- RuGe2 [C2/m], +0.5% axial strain in the [100] direction: DFT (r2SCAN) (remark: without LO-TO splitting) highest zone-center phonon frequency 328 cm-1
- 2H-WSe2: r²SCAN+rVV10 volume 20.7 Å³/atom; vs measured: volume = 20.15 Å³/atom (diffraction)
- Zn2MgO3 [I-4m2], -0.75% isotropic strain within the (110) plane: PBEsol+D3 calculated smallest direct gap 1.512 eV; vs measured: Zn2MgO3 (alloy, P63mc): band gap = 3.99 eV (film, optical transmission)
- Zn2TiGeO6 [R3]: DFT (PBEsol) formation energy -2.02 eV/atom